Simulation summary

compound	symmetry	case	theory	remark	result	expt.
stannite-type copper cadmium tin selenide	-	Bi on the Sn site, 1 in 4	HSE	-	theoretical energy of the lowest unoccupied state relative to the highest occupied state 0.000 eV	-
(100) tetragonal Ba2TaS2Se2 surface	I4/mmm, no. 139	11.9 Å film	r²SCAN+SOC	doubtful: it includes the strain energy of another functional's geometry	surface energy σ 0.57 J m⁻²	-
monoclinic YScAlInN4	Cm, no. 8	C on the N site (next to 2 Al, 1 In, 1 Sc and 2 Y), 1 in 16	DFT-LDA	doubtful: it includes the strain energy of another functional's geometry	ΔE_sub 4.47 eV	-
(110) tetragonal ScHfCoZn surface	P4mm, no. 99	6.7 Å film	GGA-PBEsol	-	DOS within ~0.2 eV of EF 0.862 states/eV per atom; largest on-site spin moment 0.000 Bohr magnetons	-
YAlSi	-	(110) film, about 7 Å thick (on the ordered crystal's own axes), with Ga for the outermost Al	GGA-PBEsol	-	average nearest-neighbor distance 2.590 Å; thickness t measured between outermost atomic centres 5.735 Å; nearest-neighbor distance between a substituted site and the rest of the film 2.444 Å	-
marcasite-type ruthenium dinitride	-	H on the N site, 1 in 16	r²SCAN+rVV10	-	DOS within ~0.4 eV of EF 0.469 states/eV per atom	-
SrAu4ZnIn	-	(100) film, about 7 Å thick, with Cu for the outermost Au	r²SCAN	doubtful	DOS within ~0.2 eV of EF 0.327 states/eV per atom	-
chalcopyrite-type zinc germanium phosphide	-	Cd on the Ge site, 25% Cd	GGA-PBEsol	-	theoretical maximum bandgap in the neighbourhood of the Fermi energy 0.538 eV; theoretical energy of the lowest unoccupied state relative to the highest occupied state 0.000 eV	undoped ZnGeP2 (I-42d): band gap = 2.0 eV (single crystal, absorption edge and electroreflectance)
Nb2TaW6	C2/m	-	r²SCAN+D3(BJ)	-	DOS within ~0.4 eV of EF 0.447 states/eV per atom	-
tetragonal Ti4CoPd	P4/mmm, no. 123	neutral vacancy on the Co sublattice, 24-atom cell, from the pure elements	GGA-PBEsol	-	defect formation energy 1.79 eV	-
CrIr4	-	(110) film, about 8 Å thick ({210} on the underlying cubic axes), with Co for the outermost Ir	GGA-PBEsol	-	work function φ 4.81 eV	-
rhombohedral Mg4Pd3Au	R-3m, no. 166	-	PET-OMAD-S (machine-learned potential)	-	E_f -0.67 eV/atom	-
(110) orthorhombic Sr2OTe surface	Cmcm, no. 63	8.1 Å film	r²SCAN	-	EA 1.79 eV	-
(100) tetragonal BaZnTiSe4 surface	P4/nbm, no. 125	12.2 Å film	vdW-DF-cx	-	VBM depth below vacuum 5.78 eV	-
Ca2MnSbO6	C2/m	neutral Mn-on-Ca antisite, 40-atom cell, from the pure elements	HSE	not the ground state	defect formation energy 3.04 eV	-
orthorhombic Ge3Si2C3	Fmm2, no. 42	neutral vacancy on the Si sublattice, 64-atom cell, from the pure elements	WC	doubtful: it includes the strain energy of another functional's geometry	defect formation energy 2.47 eV	-